- ordered Al0.5Ga0.5As (Ima2, #46): PET-OMat-S (machine-learned potential) volume 23.7 Å³/atom
- ordered In1.5Al0.5NP (P3m1, #156): DFT (PBEsol) volume 18.7 Å³/atom
- AlGaO3 (R3c), +0.5% uniaxial strain along [0001]: DFT-LDA volume 8.9 Å³/atom
- Y2GeO5 (C2/c), +2.4% biaxial strain in the (100) plane: DFT (PBEsol) volume 14.4 Å³/atom [observed: unstrained Y2GeO5 (C2/c): volume 14.09 Å³/atom (300 K, diffraction)]
- B7N8Sb (Amm2, #38): rev-vdW-DF2 volume 10.1 Å³/atom
- Cd4SSe2Te (Pm), +2% biaxial strain in the (001) plane: DFT-LDA volume 28.6 Å³/atom
- MoSi6W2 (C2/m, #12), uniaxial strain ∥ [001]: -1.2%: SevenNet-l3i5 (machine-learned potential) volume 13.6 Å³/atom
- HfZrO4 (P21/c), +1.5% biaxial strain in the (001) plane: CHGNet 0.3.0 (machine-learned potential) volume 13.2 Å³/atom
- O2V (I4/m, #87): MACE-MPA-0 (machine-learned potential) (remark: doubtful: it relaxed to a cell whose proportions differ from the given one's by over 8%) volume 12.8 Å³/atom [observed: O2V (P21/c): volume 9.84 Å³/atom (diffraction)]
- Ba2O9PbSn3 (P4/mmm, #123), uniaxial strain ∥ [100]: +1%: DFT (PBE) volume 14.5 Å³/atom
- BrI2PbRb (P4/mmm, #123), at p = 3 GPa: PET-OMat-S (machine-learned potential) volume 42.6 Å³/atom
- ordered Cd0.5Zn0.5O (Pmc2_1, #26): PW91 volume 14.2 Å³/atom
- CSn (P6_3mc, #186): DFT (PBEsol) volume 15.9 Å³/atom
- ordered NbSe1.5Te0.5 (P3m1, #156), ε_biax = +1% in the (0001) plane: PBE+D3(BJ) volume 22.0 Å³/atom
- HfSnO4 (P-4m2): PW91 volume 11.8 Å³/atom
- CNNbZr (R3m, #160), uniaxial strain ∥ [11-20]: +3%: DFT (PBEsol) volume 11.6 Å³/atom